Computed values

NbCr₂RuN₂ in P4mm by LDA => net magnetic moment 0.00 μB per atom
FeBr₂, ultrathin sheet, 2L, parallel orientation, Br eclipsing Br by r2SCAN+rVV10 => net magnetic moment 1.33 μB per atom
Mn₂CoNiSi₂ in P6̄m2, 1/1 SL by LDA => net magnetic moment 0.67 μB per atom
VPO₃, ultrathin sheet, 180°-twisted bilayer, O-on-O stacking by r2SCAN+rVV10 (remark: doubtful: the cells may be in different spin or electronic states, so their differences needn't come from the stated change) => net magnetic moment 0.60 μB per atom
Fe3Ni in P4/mmm by WC => net magnetic moment 2.05 μB per atom
IrNi₃ in R3̄m by r2SCAN+rVV10 => net magnetic moment 0.77 μB per atom
FePdNi₂ in P4/mmm by WC => net magnetic moment 1.16 μB per atom
CrFeCN in P3m1, 2/2 SL by BLYP => net magnetic moment 0.77 μB per atom
RuCoNi in P3m1 by PBEsol => net magnetic moment 0.68 μB per atom
CoPt in P4/mmm, 3/3 SL by PBE => net magnetic moment 1.05 μB per atom [experimental value: CoPt (L1_0, P4/mmm): saturation moment per atom = 0.95 μB (sample only partially ordered, neutron diffraction)]
FeCoB₂ in Pmn2₁ by PBE => net magnetic moment 0.28 μB per atom
CoPtNi in Imm2 by LAK => net magnetic moment 1.05 μB per atom
VTe₂, ultrathin sheet, bilayer, 0° twist, Te atop V by PW91 => net magnetic moment 0.30 μB per atom
MnFeCo₂Pd₂Ni₂ in Pmmm, 2/2 SL by PBEsol => net magnetic moment 1.37 μB per atom
YNiCo in Imma by r2SCAN => net magnetic moment 0.34 μB per atom
MnS2, sheet, two layers, parallel, S over Mn by PBE+D3(BJ) => net magnetic moment 0.96 μB per atom
L10 NiFe in P4/mmm by PW91 => net magnetic moment 1.67 μB per atom [experimental value: Fe0.5Ni0.5 (alloy, Fm-3m): saturation moment per atom = 1.65 μB (magnetisation)]
MnFeW2Si4 in Pmm2, 1 + 1 superlattice by PW91 => net magnetic moment 0.21 μB per atom
FeI2, sheet, two layers, parallel, I over Fe by rev-vdW-DF2 => net magnetic moment 1.33 μB per atom
Co₂PdPtNi₄ in P2/m, 1/1 SL by PBEsol => net magnetic moment 0.85 μB per atom
CrPI, ultrathin sheet by LDA => net magnetic moment 0.64 μB per atom
CoPtCu₂ in P4mm by PBE => net magnetic moment 0.48 μB per atom
TiCo₂Al in P4/mmm by PBE => net magnetic moment 0.22 μB per atom [experimental value: TiCo2Al (L2_1 Heusler, Fm-3m): saturation moment per atom = 0.185 μB]
CoNiCu₂Al₄ in P4/mmm, 1/1 SL by r2SCAN => net magnetic moment 0.07 μB per atom
MnFe₃Pt₂Ni₂ in Amm2 by PBE => net magnetic moment 1.69 μB per atom
NiClBr, sheet, two layers, parallel, Cl over Ni by MS2 => net magnetic moment 0.67 μB per atom
FeCoNi in P3m1 by r2SCAN => net magnetic moment 1.78 μB per atom [experimental value: Fe0.3333Co0.3333Ni0.3333 (alloy, Fm-3m): saturation moment per atom = 1.7 μB (5 K, SQUID magnetometry)]
MoVTe₂Se₂ in P3m1 by r2SCAN => net magnetic moment 0.17 μB per atom
CrFe in Pm-3m, 1 + 1 superlattice by revPBE => net magnetic moment 0.92 μB per atom [experimental value: Fe0.5Cr0.5 (alloy, Im-3m): saturation moment per atom = 0.93 μB (saturation magnetisation at 0 K)]
CrFeN₂ in P3m1 by BLYP => net magnetic moment 0.43 μB per atom
AlVSe4 in P2/m by LDA => net magnetic moment 0.00 μB per atom
Pb₂FeSe₂Te in P3m1 by WC => net magnetic moment 0.66 μB per atom